At the HSE06 level, Na3LiNiSeO6 in C2, no. 5 shows a calculated bandgap energy of 3.48 eV. According to HSE06, La2Rh3CuGe4 in P-4m2, no. 115 has a calculated bandgap energy of 0.00 eV. At the HSE06 level, RhPd2Cu in P4/mmm shows a calculated bandgap energy of 0.00 eV. At the HSE06 level, CaZnSb2 in Pnma, no. 62 shows a calculated bandgap energy of 0.00 eV. At the HSE06 level, matlockite-type SmOCl (remark: 4f levels left out) shows a calculated bandgap energy of 6.20 eV. In experiments on it, the optical gap is 4.74 eV (tetragonal layered, DyOCl-type, powder, diffuse reflectance spectroscopy). At the GW (G0W0@r2SCAN) level, AgAlTeSe in Cc, no. 9 shows a calculated bandgap energy of 2.40 eV. According to r2SCAN+rVV10, Ba6RhIr in C2/m, no. 12 has a calculated bandgap energy of 0.00 eV. At the r2SCAN+rVV10 level, KOsCl6 in C2/c, no. 15 shows a calculated bandgap energy of 1.19 eV. At the HSE06 level, K3GaSb2 in Ibam shows a calculated bandgap energy of 1.26 eV. At the HSE06 level, Ca2FeIrO6 in P2_1/c, no. 14 shows a calculated bandgap energy of 1.32 eV. According to HSE06, LiLa2PtO6 in P2_1/c, no. 14 has a calculated bandgap energy of 0.88 eV. At the HSE06 level, C12H12N2O4S2 in C2/c, no. 15 shows a calculated bandgap energy of 3.37 eV. At the r2SCAN+rVV10 level, CsZnAmTe3 in Cmcm, no. 63 shows a calculated bandgap energy of 0.00 eV. According to HSE06, TlPrMo2O8 in Pbcn, no. 60 (remark: 4f levels left out) has a calculated bandgap energy of 4.36 eV. At the r2SCAN+rVV10 level, CH14CoN11O7 in I4_1md, no. 109 shows a calculated bandgap energy of 2.24 eV. According to HSE06, Ac2PH2I in P-3m1, no. 164 has a calculated bandgap energy of 2.21 eV. According to HSE06, Th2OsPt3Si4 in P-4m2, no. 115 has a calculated bandgap energy of 0.00 eV. At the HSE06 level, CaPt2ZnSi2 in P-3m1, no. 164 shows a calculated bandgap energy of 0.00 eV. At the r2SCAN level, Mg3InN in Pm-3m, no. 221 shows a calculated bandgap energy of 0.00 eV. At the r2SCAN level, La2TiIr4Ga3 in P-4m2 shows a calculated bandgap energy of 0.00 eV. According to r2SCAN, KCa2(HPO4)(H2PO4)3·2H2O in P1 has a calculated bandgap energy of 6.06 eV. At the HSE06 level, Na2LiZnCl5 in Cmc21 shows a calculated bandgap energy of 5.64 eV. At the HSE06 level, Rb2CaZn3F12 in R-3m, no. 166 shows a calculated bandgap energy of 0.00 eV. According to HSE06, Mg3Co3Si8 in F-43m, no. 216 has a calculated bandgap energy of 0.00 eV.